Simulation summary

Measurements on LaAlO3 (R-3c) find a volume of 10.85 Å³/atom (diffraction). rhombohedral LAO [R-3c] was studied in PBE, where its volume equals 11.2 Å³ per atom. In experiments on ZnSiO3 (C2/c), the volume is 11.05 Å³/atom (diffraction). ilmenite-type ZnSiO3 [R-3] was studied in SevenNet-0 (machine-learned potential), where its volume equals 9.4 Å³ per atom. In the lab, ZrSiO4 (I41/amd) shows a volume of 10.90 Å³/atom (diffraction). Within MACE-MPA-0 (machine-learned potential), ZrSiO4 [P2] is found to have a volume of 17.2 Å³ per atom. Within PET-OMAD-S (machine-learned potential), trigonal BaGa3Au2 [P-3m1] is found to have a volume of 21.7 Å³ per atom. Within PET-OMat-S (machine-learned potential), monoclinic ScIn2GaAl2N6 [Cm] is found to have a volume of 13.2 Å³ per atom. Within PBEsol, SnSiC2 [R3m] is found to have a volume of 13.1 Å³ per atom. hexagonal Ti2PBr [P-6m2] was studied in SevenNet-l3i5 (machine-learned potential) (remark: doubtful: it relaxed to a cell whose proportions differ from the given one's by over 8%), where its volume equals 16.4 Å³ per atom. When Ag2Te (P21/c) is measured, the volume is 22.56 Å³/atom (297 K, diffraction). Within PET-MAD-S 1.6 (machine-learned potential), beta-Ag2Te [P21/c] is found to have a volume of 23.1 Å³ per atom. Measurements on ZrO2 (P21/c) find a volume of 11.72 Å³/atom (diffraction). monoclinic zirconium dioxide was studied in PET-MAD-S 1.6 (machine-learned potential), where its volume equals 11.8 Å³ per atom. Experiment gives FeAs2 (Pnnm) a volume of 15.24 Å³/atom (diffraction). Within rev-vdW-DF2, orthorhombic FeAs2 (iron diarsenide) [Pnnm] is found to have a volume of 15.5 Å³ per atom. As measured, GaN (P63mc) has a volume of 11.52 Å³/atom (diffraction). zinc-blende gallium nitride [F-43m] was studied in PET-OMat-S (machine-learned potential), where its volume equals 11.8 Å³ per atom. Experiment gives SrSnO3 (Pnma) a volume of 13.07 Å³/atom (diffraction). SrSnO3 [Imma] was studied in SevenNet-l3i5 (machine-learned potential), where its volume equals 13.8 Å³ per atom. SrCa2MgPb2 [Pmn21] was studied in PBE, where its volume equals 34.6 Å³ per atom. Within WC, cubic ordered Mg0.75Zn0.25Se [P-43m] is found to have a volume of 25.2 Å³ per atom. When ZnGeN2 (Pna21) is measured, the volume is 11.40 Å³/atom (diffraction). orthorhombic zinc germanium nitride [Pna21] was studied in PET-MAD-S 1.6+D3(BJ) (machine-learned potential), where its volume equals 11.2 Å³ per atom. Within MACE-MPA-0 (machine-learned potential), monoclinic SnPb3Ge4Si4 [Cm] is found to have a volume of 27.1 Å³ per atom. tetragonal ordered Hf0.5Zr0.5N [P4/mmm] was studied in PET-MAD-S 1.6 (machine-learned potential), where its volume equals 11.9 Å³ per atom. trigonal Hf3Zr3CN5 [P31m] was studied in PET-MAD-S 1.6 (machine-learned potential), where its volume equals 11.9 Å³ per atom. Within PET-MAD-S 1.6 (machine-learned potential), tetragonal BaSiGe [I41md] is found to have a volume of 26.9 Å³ per atom. Within AM05, monoclinic MnCdV2O7 [C2] (remark: not the ground state) is found to have a volume of 13.0 Å³ per atom. In the lab, AlN (P63mc) shows a volume of 10.43 Å³/atom (diffraction). Within LDA, B1 aluminum nitride is found to have a volume of 8.1 Å³ per atom. In the lab, LiTaO3 (R3c) shows a volume of 10.56 Å³/atom (diffraction). ferroelectric LiTaO3 [R3c] was studied in PBE, where its volume equals 10.9 Å³ per atom. Within PBEsol, tetragonal HfZrGe2O8 [I-4m2] is found to have a volume of 11.6 Å³ per atom. cubic LaLuB12 [Fm-3m] was studied in r²SCAN, where its volume equals 9.9 Å³ per atom. rhombohedral GaAl2InO6 [R3] was studied in vdW-DF-cx, where its volume equals 10.0 Å³ per atom. orthorhombic TiGeSi [F222] was studied in PET-OMAD-S (machine-learned potential), where its volume equals 14.6 Å³ per atom. Within r²SCAN, tetragonal SrCu2Sb2 [P4/nmm] is found to have a volume of 22.4 Å³ per atom. Experimentally, Nb3As (P42/n) has a volume of 17.22 Å³/atom (diffraction). cubic Nb3As [Pm-3n] was studied in PBEsol, where its volume equals 16.4 Å³ per atom. hexagonal Pd6Si2Ge [P-6] was studied in PBEsol, where its volume equals 14.2 Å³ per atom. Within Stillinger-Weber (force field), Cd6SeSTe4 [P3] is found to have a volume of 31.2 Å³ per atom. Ga2SeS [P3m1] was studied in PBE+D3(BJ), where its volume equals 23.1 Å³ per atom. Within GFN1-xTB (tight binding), B3 aluminum phosphide is found to have a volume of 21.5 Å³ per atom.